Computed values

Ta$_{3}$WS$_{7}$Se (Cm), antimony at the sulfur position (Sb$_\text{S}$) (site 2 of 7), 1 in 21 by r2SCAN+D3(BJ) => substitution energy 2.8 eV
trirutile-type magnesium tantalate, hydrogen at the oxygen position (H$_\text{O}$) (site 2 of 2), 1 in 24 by hybrid DFT (HSE06) (remark: doubtful: the cell isn't fully relaxed) => calculated max. energy gap near E$_{F}$ 4.326 eV, calculated energy gap between occupied and unoccupied states 0.000 eV, total magnetization of the cell 0.750 μ_B, maximum atom-resolved spin moment 0.123 μ_B [experiment: undoped MgTa2O6 (P42/mnm): band gap 4.28 eV (absorption edge in optical transmission)]
Ni3Cu5In4 (P-3m1) by vdW-DF3-opt2 => density of states within about 0.4 eV of the Fermi energy 0.417 states/eV per atom
MoNi$_{2}$Zn (P4/mmm), (110) facet, 9.3 Å film by BEEF-vdW => density of states within about 0.2 eV of the Fermi energy 0.785 states/eV per atom
Zn4S3Se (Pmc21), Ga substituting for Zn (site 2 of 4), 1 in 16 by DFT (PBEsol) (remark: doubtful: the moment doesn't fit the electron count, so bands are partly filled on this k-mesh) => total magnetization of the cell 0.630 μ_B, maximum atom-resolved spin moment 0.156 μ_B
RhPdGa (I4mm) by DFT (PBEsol) => C$_{13}$ 175.1 GPa, C$_{33}$ 259.4 GPa, C$_{44}$ 97.15 GPa, VRH Poisson's ratio 0.339, aggregate compressional wave velocity V$_{P}$ 5.177 km/s, transverse wave speed c$_{T}$ in a polycrystalline solid 2.558 km/s
MgSc5Pt4 (P4/mmm), (101) surface, 9.8 Å film by hybrid DFT (HSE06) => calculated band-gap energy 0.0 eV
K$_{2}$FeRuO$_{6}$ (R3m) by hybrid DFT (HSE06) => magnetization M 0.2 μ_B/atom
kermesite (antimony oxysulfide) by r2SCAN+D3(BJ) => V/N 22 Å^3/atom [experiment: volume 22.01 Å³/atom (diffraction)]
fluorite-type PtAl2 (Fm-3m), Zn substituting for Pt, 1 in 8 by hybrid DFT (HSE06) => substitution energy 2.8 eV
Ti6CN (P-31c), neutral C vacancy, 48-atom cell by DFT (PBEsol) (remark: doubtful: the average over energy may be far from the value at the Fermi level itself, and can even change the other way) => density of states within about 0.4 eV of the Fermi energy 0.956 states/eV per atom
beta-tellurium trioxide, calcium at the tellurium position (Ca$_\text{Te}$), 1 in 8 by optB88-vdW (remark: doubtful: it includes the strain energy of another functional's geometry) => substitution energy 1.6 eV
AgMnSe$_{2}$ (P-3m1), (10-10) facet, 6.5 Å film by r2SCAN+rVV10 => γ$_{surf}$ 0.5 J m⁻²
Zr3NbAl12 (P4mm), Ge substituting for Al (site 2 of 8), 1 in 24 by rev-vdW-DF2 => density of states within about 0.4 eV of the Fermi energy 0.321 states/eV per atom
In$_{6}$PAs$_{5}$ (Cm) by SevenNet-0 (machine-learned potential) => transverse wave speed c$_{T}$ in a polycrystalline solid 1.859 km/s, θ$_{D}$ from elastic constants 201.7 K
WMoPtAl$_{9}$ (P312), neutral aluminum-site vacancy (V$_\text{Al}$) (site 3 of 4), 36-atom cell by hybrid DFT (HSE06) => density of states within about 0.4 eV of the Fermi energy 0.337 states/eV per atom
Ba$_{4}$SrAu$_{2}$O$_{8}$ (I4/mmm), neutral barium interstitial (Ba$_\text{i}$), 30-atom cell, from the pure elements by r2SCAN+D4 => E$_{f}$ 0.4 eV
KNbO$_{3}$ (potassium niobate) (Pm), rhodium at the niobium position (Rh$_\text{Nb}$), 1 in 6 by DFT (r2SCAN) => substitution energy 8.9 eV
beta-gallium oxide, nickel at the gallium position (Ni$_\text{Ga}$) (6-fold site), 12.5% Ni by r2SCAN+rVV10 => total magnetization of the cell 1 μ_B, maximum atom-resolved spin moment 0.881 μ_B
Ca$_{2}$VIr$_{3}$ (P6$_{3}$/mmc) by DFT (r2SCAN) => density of states within about 0.4 eV of the Fermi energy 0.672 states/eV per atom
BaAgBi (P63/mmc), (11-20) surface, 9.8 Å film by DFT (PBEsol) => electron affinity (EA) 3.2 eV
CuSO4 (P21/m), sheet, 1 layer by r2SCAN+D3(BJ) (remark: not the ground state) => cleavage energy 0.3 J m⁻²
Cu4ScInAl2Se8 (Amm2) by DFT (LDA) (remark: doubtful: it includes the strain energy of another functional's geometry) => ΔE$_{mix}$ vs. I-42m Cu$_{2}$ScAlSe$_{4}$ and I-42m Cu$_{2}$InAlSe$_{4}$ 0.198 meV/atom
Sr$_{4}$SiGeF$_{16}$ (C2/m) by PBEsol+D3 (remark: doubtful: it includes the strain energy of another functional's geometry) => heat of formation -3.6 eV/atom